Calculated properties

According to r2SCAN meta-GGA, ScCoSi3 (space group Cmmm, no. 65) has a mean atomic volume of 15.1 Å³ per atom.
According to DFT (PBE), Hf3Ge2B4 (space group R-3m, no. 166) (no spin) has a mean atomic volume of 13.1 Å³ per atom.
According to r²SCAN+rVV10, RaBaSiS4 (space group Pnma) has a mean atomic volume of 26.9 Å³ per atom.
At the r2SCAN meta-GGA level, Lu2Te3 (space group Fddd) shows a mean atomic volume of 33.3 Å³ per atom.
At the DFT (PBE) level, MgMnNi2 (space group Fm-3m, no. 225) shows a mean atomic volume of 13.0 Å³ per atom.
According to r2SCAN meta-GGA, Rb7NaBaCu (space group P-3m1, no. 164) has a mean atomic volume of 72.9 Å³ per atom.
At the r2SCAN meta-GGA level, EuO(OH) (space group Pmn21) shows a mean atomic volume of 11.6 Å³ per atom.
At the r2SCAN meta-GGA level, Cs2KRuF6 (space group Fm-3m, no. 225) shows a mean atomic volume of 18.8 Å³ per atom.
According to r2SCAN meta-GGA, La2MgRuO6 (space group P2_1/c, no. 14) has a mean atomic volume of 12.3 Å³ per atom.
According to r2SCAN meta-GGA, Sc2S3 (space group Immm) has a mean atomic volume of 21.6 Å³ per atom.
At the r²SCAN+D4 level, ZrCl2 (space group Pmmn) shows a mean atomic volume of 23.0 Å³ per atom. Experimentally, ZrCl2 (R3m) has a volume of 21.33 Å³/atom (diffraction).
At the r2SCAN meta-GGA level, YZr3N4 (space group P4/mmm) shows a mean atomic volume of 12.6 Å³ per atom.
According to r²SCAN+rVV10, Li5Yb2SnBi2 (space group I4mm, no. 107) has a mean atomic volume of 22.1 Å³ per atom.
At the r2SCAN meta-GGA level, Sc3Zr5Co4Si8 (space group Pm) shows a mean atomic volume of 15.9 Å³ per atom.
According to r²SCAN+rVV10, Bi6Cd3Te2Cl8 (space group C2/m) has a mean atomic volume of 30.1 Å³ per atom.
At the r2SCAN meta-GGA level, Sr2FeSbO6 (space group I4/m, no. 87) shows a mean atomic volume of 12.4 Å³ per atom.